First-principles data

According to HSE06, the (100) surface of ScGe2 (space group Cmcm) (5.8 Å film) has a D(E) averaged from about 0.2 eV below to about 0.2 eV above EF of 0.521 states/eV per atom.
At the r2SCAN level, Zr2Ni2Sn (space group P42/mnm) shows a D(E) averaged from about 0.4 eV below to about 0.4 eV above EF of 0.510 states/eV per atom.
According to SG4, AlInBi4Se8 (space group P2/m) (remark: doubtful: the cell and its end members may not have kept one structure) has an alloy formation enthalpy from the Pbam parent compounds InBi2Se4 and AlBi2Se4 of 13.50 meV per atom.
At the HISS level, the (010) surface plane of Lu2S2Te (space group Immm) (thickness t = 13.1 Å) (remark: doubtful: it includes the strain energy of another functional's geometry) shows a surface formation energy of 0.45 J m⁻².
At the LDA level, Nb substituting for W (next to 3 Ge and 7 Si) in W3GeSi5 (space group Fmm2) (16.7% Nb) shows a D(E) averaged from about 0.4 eV below to about 0.4 eV above EF of 0.217 states/eV per atom.
At the MS0 level, TeAsCl (space group P3m1) (remark: doubtful: it includes the strain energy of another functional's geometry) shows an E_f of -0.32 eV atom⁻¹.
According to r²SCAN+rVV10, a neutral C monovacancy (site 3 of 5) in V2WTa2C5 (space group R3m) (40-atom cell, chemical potentials of the pure elements) (remark: doubtful: the cells may differ in a second way, such as a distortion that only some of them made, so their differences needn't come from the stated change) has an E_form of 0.32 eV.
According to HSE06, Cd2STe (space group P3m1) has a cell parameter a of 4.405 Å and a c lattice constant of 21.56 Å.
At the LDA level, orthorhombic MgGeN2 (space group Pna21) shows a calculated widest band gap in the vicinity of the Fermi level of 2.880 eV and a calculated electronic gap between occupied and empty levels of 2.880 eV. In experiments on MgGeN2 (Pna21), the band gap is 4.28 eV (film, optical transmittance).
According to HSE06, Ga2Al2Te3Se3 (space group P1) has an effective mass of electrons of 0.25 m_e.
At the LDA level, a neutral I interstitial in CaTlTeI (space group R3m) (28-atom cell) (remark: doubtful) shows a total spin magnetic moment of the cell of 0.176 Bohr magnetons and a largest single-site spin moment (m_max) of 0.031 Bohr magnetons.
According to PBEsol, a neutral Mn monovacancy in Hf3MnN (space group Cmcm) (30 atoms/cell) has a D(E) averaged from about 0.4 eV below to about 0.4 eV above EF of 0.840 states/eV per atom.
According to PBEsol, Cd4Hg2Se5Te (space group Cm) has an E_f of -0.41 eV atom⁻¹.
According to HSE06, Sc4PdGa3 (space group Pmm2) has a D(E) averaged from about 0.4 eV below to about 0.4 eV above EF of 0.520 states/eV per atom.
At the PBEsol level, Hg2Zn3Se2STe2 (space group Cm) shows an atomic volume of 26.2 Å^3/atom.
At the rev-vdW-DF2 level, Ge substituting for Al (9-fold site) in Ti6Rh7Al16 (space group Fm-3m) (substitution level 1/16) shows a D(E) averaged from about 0.4 eV below to about 0.4 eV above EF of 0.514 states/eV per atom.
According to PBEsol, Ca2CoPt3Si4 (space group P-4m2) has a D(E) averaged from about 0.4 eV below to about 0.4 eV above EF of 0.464 states/eV per atom, a spin polarisation in the vicinity of the Fermi level of 5.19 % and a largest single-site spin moment (m_max) of 0.452 Bohr magnetons.
At the PBEsol level, the (001) surface plane of ScIrO4 (space group P21/c) (thickness t = 7.0 Å) shows a D(E) averaged from about 0.2 eV below to about 0.2 eV above EF of 0.695 states/eV per atom.
At the MS1 level, a neutral In monovacancy (site 5 of 7) in In7AlPAs7 (space group Pmm2) (32-atom cell, chemical potentials of the pure elements) (remark: doubtful: it includes the strain energy of another functional's geometry) shows an E_form of 4.13 eV.
At the MS-PBEl level, a neutral Cu antisite on the W site (14-fold site) in W2RuCuAl4 (space group Pmm2) (32 atoms/cell) shows a D(E) averaged from about 0.4 eV below to about 0.4 eV above EF of 0.444 states/eV per atom.
According to r²SCAN+SOC, Ga4AlBN4Bi2 (space group Cm) has an E_f of -0.01 eV atom⁻¹.
According to r2SCAN, BaGe7P12 (space group R-3) has an atomic volume of 21.8 Å^3/atom.
At the r2SCAN level, a neutral O vacancy (site 2 of 3) in Ag2P2O7 (space group C2/m) (33-atom cell) shows a D(E) averaged from about 0.4 eV below to about 0.4 eV above EF of 0.290 states/eV per atom.
At the PBEsol level, the (10-11) surface plane of CoPd (space group R-3m) (thickness t = 9.1 Å) shows an electron work function of 4.95 eV.